Simulation summary

When the (100) surface of LaRh2B2N in I4/mmm (7.7 Å film) is calculated with PBEsol, the work function φ is 3.90 eV.
We ran PBEsol on a CaLa2Ni2(1 0 0) slab in Cmmm, #65 (8.3-Å-thick slab) (remark: doubtful: the cells may differ in a second way, such as a distortion that only some of them made, so their differences needn't come from the stated change) and found that its E_surf is 0.85 J/m².
When Ru12W in Im-3, #204 is calculated with HISS, the electronic DOS in a window of about ±0.4 eV centered on the Fermi energy is 0.835 states/eV per atom.
We ran r2SCAN on an AsNi5Zn2(1 0 0) slab in I4/mmm, #139 (5.4-Å-thick slab) and found that its electronic DOS in a window of about ±0.2 eV centered on the Fermi energy is 0.887 states/eV per atom.
When an Ir2Rh3(0 1 0) slab in P21/m, #11 (3.8-Å-thick slab) is calculated with HISS+SOC, the work function φ is 5.37 eV.
When Al2Te2ClI in P1 is calculated with GW (G₀W₀@r2SCAN), the calculated bandgap energy is 3.70 eV.
When a neutral rhodium antisite on the gallium site (RhGa) in Ga2La3Rh4 in C2/m, #12 (supercell size: 27 atoms) is calculated with r2SCAN+SOC, the electronic DOS in a window of about ±0.4 eV centered on the Fermi energy is 0.608 states/eV per atom.
When BaIn2O4 in P21/m, #11 is calculated with evGW0@PBEsol, the calculated bandgap energy is 3.67 eV. Experiment gives BaIn2O4 (monoclinic, P21/c) a band gap of 2.8 eV (powder, diffuse reflectance).
We ran TASK on BeS2Se2Zn3 in Cmm2, #35 and found that its calculated widest gap in the density of states around E_F is 3.745 eV and its calculated HOMO-LUMO energy gap ΔE_HL is 3.745 eV.
We ran HSE03 on an iridium atom occupying a rhodium lattice site (IrRh) in FPRhSr in P4/nmm, #129 (substitution level 1/8) and found that its electronic DOS in a window of about ±0.4 eV centered on the Fermi energy is 0.380 states/eV per atom.
When As2SSc3 in Immm, #71 is calculated with HSE03, the calculated bandgap energy is 0.00 eV.
We ran r2SCAN on an AgIn5(0 1 0) slab in Cmmm, #65 (13.1-Å-thick slab) and found that its work function φ is 4.25 eV.
When Al3As4Ga2P in Imm2, #44 is calculated with r2SCAN, the a-axis lattice constant is 3.986 Å, the b-axis lattice constant is 3.986 Å and the lattice parameter c is 28.12 Å.
When a neutral nitrogen vacancy (Vac_N) (site 2 of 5) in C2N5V2Zr5 in P1, #1 (supercell size: 28 atoms) is calculated with LDA (remark: doubtful: the cells may differ in a second way, such as a distortion that only some of them made, so their differences needn't come from the stated change), the electronic DOS in a window of about ±0.4 eV centered on the Fermi energy is 0.400 states/eV per atom.
When a gold atom occupying a copper lattice site (AuCu) (site 4 of 4) in AlCu11 in P-62m, #189 (substitution level 1/33) is calculated with PBEsol, the ΔE_sub is -0.05 eV.
When B2K4LiNaP4 in Cm, #8 is calculated with PBEsol, the formation energy is -0.38 eV/atom.
We ran HSE06 on a cobalt atom occupying a silicon lattice site (CoSi) (site 2 of 2) in alpha-O3SiSr (substitution level 1/6) (remark: doubtful) and found that its ΔE_sub is 6.82 eV.
When a (11-20)-oriented slab of C4Ta2WZr (roughly 8 Å in thickness, outermost Ta sites occupied by Hf) is calculated with PBEsol, the work function φ is 3.54 eV.
We ran LDA on V12Ge3As in Fm-3 (remark: doubtful: it includes the strain energy of another functional's geometry) and found that its formation energy is -0.41 eV/atom.
We ran HSE06 on W substituting for Nb in Nb3Rh in Pm-3n (4.17% W) and found that its electronic DOS in a window of about ±0.4 eV centered on the Fermi energy is 0.584 states/eV per atom.
We ran r2SCAN+rVV10 on an iron atom occupying a vanadium lattice site (Fe_V) in HfO6V2 in C2/m, #12 (substitution level 1/6) and found that its total spin moment per cell is 9 Bohr magnetons and its largest local magnetic moment (spin contribution) is 3.786 Bohr magnetons.
We ran HSE12 on a (100)-oriented slab of AgNi2Sn (approximately 9 Å in thickness, {0001}-oriented in the parent hexagonal frame, antimony in place of the outermost tin) and found that its electronic DOS in a window of about ±0.2 eV centered on the Fermi energy is 0.357 states/eV per atom.
We ran PBEsol+DMFT on L10 CoPt and found that its largest persistent d-electron local moment in the paramagnet is 1.406 Bohr magnetons and its max. instantaneous d moment is 1.848 Bohr magnetons.
When an AlInNSb(11-20) slab in P3m1, #156 (3.9-Å-thick slab) is calculated with PBEsol, the CBM depth below vacuum is 3.65 eV.
When a neutral phosphorus antisite on the gallium site (PGa) in Al3AsGaP3 in Amm2, #38 (supercell size: 32 atoms) is calculated with DSH, the calculated widest gap in the density of states around E_F is 0.957 eV and the calculated HOMO-LUMO energy gap ΔE_HL is 0.367 eV.
We ran r2SCAN on a neutral Ta vacancy in Ti2TaC2N in P-3m1 (24-atom cell) and found that its average nearest-neighbor outward relaxation at the defect site is 0.052 Å and its largest host-atom relaxation distance is 0.076 Å.
When Al16CuRhRu6 in C2/m, #12 is calculated with vdW-DF-C09, the electronic DOS in a window of about ±0.4 eV centered on the Fermi energy is 0.257 states/eV per atom.
We ran r2SCAN on a HfMn3Ta2(1 1 0) slab in P4/mmm, #123 (6.5-Å-thick slab) and found that its average distance from each atom to its closest neighbor is 2.611 Å, its slab thickness between the outermost nuclei is 4.722 Å and its shortest interatomic distance d_min is 2.553 Å.
When a sulfur atom occupying an oxygen lattice site (SO) (4-fold site) in O4Ti3 in I4/mmm, #139 (substitution level 1/20) is calculated with N12 (remark: doubtful: it includes the strain energy of another functional's geometry), the ΔE_sub is 4.09 eV.
When the (110) surface of Sc3AuGa2 in P4/mmm (7.2 Å film) is calculated with LDA (remark: doubtful: it includes the strain energy of another functional's geometry), the E_surf is 1.43 J/m².
We ran r2SCAN+rVV10 on a scheelite-type BaMoO4(0 0 1) slab (9.5-Å-thick slab) and found that its ionization potential (IP) is 7.19 eV.
We ran N12 on a (0001)-oriented slab of Co3Fe2 (~8 Å thick ({111} of the parent cubic lattice), outermost Co replaced by Ni) and found that its magnetic moment is 1.83 μB/atom.